Crystal & Space group & System & lab value & Method & Remark & Result \\
\hline
TiAgZnCd & P4mm & - & - & PET-OMAD-S (machine-learned potential) & without LO-TO splitting & ω$_{max}$(Γ) 226 cm^-1 \\
Ac4Se3STe2 & Cm & +1% uniaxial strain along [010], other dimensions held & - & rMGGAC & - & calculated minimum direct energy gap 2.966 eV \\
CrB-type NbB & - & (001) in-plane biaxial strain of +1.6% & - & r2SCAN meta-GGA & - & N(E) within ~0.2 eV of E$_{F}$ 0.239 states/eV per atom; mean carrier speed at the Fermi energy 6.022 10⁵ m/s; energy relative to the unstrained structure 10.24 meV per atom; mean in-plane stress σ$_{∥}$ (positive = tensile) 8.678 GPa \\
Ta$_{3}$Te & Pm-3n & - & - & r2SCAN+SOC & - & N(E) within ~0.2 eV of E$_{F}$ 0.507 states/eV per atom \\
Al$_{4}$CuRu$_{3}$ & Pmmm & - & - & HSE06 hybrid DFT & - & N(E) within ~0.2 eV of E$_{F}$ 0.171 states/eV per atom \\
AgLi & Fd-3m & - & - & DFT (PBEsol) & - & λ$_{ep}$ 0.292; electron mean free path (EMFP) at 300 K 14.31 nm \\
AlLiCs$_{2}$Cl$_{6}$ & Fm-3m & - & - & HSE06 hybrid DFT & - & calculated E$_{gap}$ 5.3 eV \\
Ba2Al3Ge & P-6m2 & - & - & DFT (PBEsol) & without LO-TO splitting & ω$_{max}$(Γ) 345 cm^-1 \\
AuSnBi & F-43m & - & - & DFT-LDA & doubtful & N(E) within ~0.2 eV of E$_{F}$ 0.366 states/eV per atom \\
monoclinic CsRbCaThSe4 & P2/m & - & - & r2SCAN meta-GGA & - & density 4.953 g/cm3; average nearest-neighbor distance 3.086 Å; lattice parameter a 7.550 Å; b-axis length 4.395 Å; c-axis length 8.517 Å; interaxial angle β in the conventional cell 107.0 ° \\
NbY$_{6}$O$_{12}$ & R-3 & - & - & revTPSS & doubtful: it includes the strain energy of another functional's geometry & enthalpy of formation -3.4 eV atom⁻¹ \\
Cd$_{2}$SeTe & I-42d & at a pressure of 2 GPa & - & MS1 & - & calculated minimum direct energy gap 0.970 eV \\
InCo$_{2}$Hf & Fm-3m & - & - & PBEsol+SOC & - & N(E) within ~0.2 eV of E$_{F}$ 0.432 states/eV per atom; largest on-site spin moment 0.613 μB; maximum magnitude of the site-projected orbital moment 0.034 μB \\
Nb3Co2Cu & P-3m1 & +2% uniaxial strain along [11-20] & - & r2SCAN meta-GGA & - & mean transverse strain ε$_{trans}$ -0.627 % \\
Pb$_{5}$Te$_{3}$SSe & Cm & - & - & DFT (PBEsol) & doubtful & CBM effective mass 0.12 m0 \\
V$_{2}$WTaS$_{8}$ & P3m1 & - & - & r2SCAN+D3(BJ) & - & lattice parameter a 3.212 Å; c-axis length 24.34 Å; density 5.521 g/cm3; average nearest-neighbor distance 2.396 Å \\
AuKI$_{2}$ & C2/m & in the TlAuI$_{2}$ lattice & - & DFT (PBEsol) & without LO-TO splitting & ω$_{max}$(Γ) 210 cm^-1 \\
Sr$_{2}$SiS$_{4}$ & Ama2 & - & Sr2SiS4 (P21/m): optical gap = 4.35 eV (roughly, the onset of absorption, at an unstated temperature, by diffuse reflectance, on a powder) & DD-RSH-CAM & - & calculated minimum direct energy gap 5.269 eV \\
ZrGeO4 & I-4m2 & - & - & DFT-LDA & doubtful: it includes the strain energy of another functional's geometry & enthalpy of formation -2.8 eV atom⁻¹ \\
Sn$_{2}$LaNaO$_{6}$ & R3 & - & - & r2SCAN meta-GGA & doubtful & CBM effective mass 0.40 m0 \\
HfSiO$_{4}$ & P-42$_{1}$m & - & HfSiO4 (I41/amd): volume = 10.73 Å³/atom (diffraction) & BLYP & - & V/N 11 Å3/atom \\
ZrSn3S7Se & P3m1 & - & - & SCAN & - & CBM effective mass 0.57 m0 \\
PtNiLa$_{2}$Si$_{2}$ & Pc & - & - & MACE-MPA-0 (machine-learned potential) & - & polycrystalline transverse sound velocity 1.983 km/s; Debye temperature Θ$_{D}$ from the average sound velocity 238.0 K \\
Ga$_{2}$ScZr$_{6}$N$_{3}$ & C2/m & - & - & r2SCAN meta-GGA & - & average nearest-neighbor distance at the 12-coordinate Sc site 3.157 Å \\